Hf3RhB4 in No. 47 was studied in DFT-r2SCAN, where its formation energy equals -1.0 eV per atom.
Mg2InAsTe2 in No. 186 was studied in DFT-HSE06, where its calculated band gap equals 2.0 eV.
Within r2SCAN+rVV10, Pd5BiS2 in No. 139 is found to have a bulk modulus of 55 GPa.
Within DFT-r2SCAN, scandium(III) telluride in No. 163 is found to have a net magnetic moment of 0.0 μB per atom.
Within DFT-r2SCAN, Li2La8Si6O25 in P3 is found to have a formation energy of -3.4 eV per atom.
Within RPBE, the (210) surface plane of VMnP in No. 62 is found to have an adsorption energy of whole N2 in RPBE of -0.41 eV.
The (0001) surface plane of NiPd2Sn6 in No. 164 was studied in RPBE, where its adsorption energy of C by RPBE equals 4.49 eV, its adsorption energy of CH3 by RPBE equals 0.90 eV and its adsorption energy of C less that of CH3 by RPBE equals 3.59 eV.
Measurements on InBi (P4/nmm) find a volume of 29.88 Å³/atom (diffraction). Within rev-vdW-DF2, indium bismuthide in No. 129 is found to have a volume of 30 Å³ per atom.
Within r2SCAN+rVV10, PbGe5O12 in No. 162 is found to have a calculated band gap of 1.1 eV.
Within DFT-HSE06, Ca6NiCu5As6 in No. 189 is found to have a volume of 20 Å³ per atom.
Within r2SCAN+rVV10, Cu2HfI6 in No. 2 is found to have a shear modulus of 8 GPa and a Young's modulus of 21 GPa.
Within r2SCAN+rVV10, NaScZr2S6 in P-31m is found to have a shear modulus of 22 GPa and a Young's modulus of 53 GPa.
HfTi2TaNbC5 in No. 8 was studied in DFT-r2SCAN, where its shear modulus equals 211 GPa and its Young's modulus equals 507 GPa.
Within r2SCAN+U, Cr7IrNb8O32 in P-1 is found to have a shear modulus of 105 GPa and a Young's modulus of 265 GPa.
Within DFT-r2SCAN, Pd6InSnB in No. 216 is found to have a density of 10.69 g/cm³, an energy above competing phases of 15 meV/atom, a cohesive energy of 4.52 eV/atom and a states at Fermi level of 0.46 per eV per atom.
Within r2SCAN+rVV10, Zn3Al2GeSe8 in No. 81 is found to have a net magnetic moment of 0.0 μB per atom.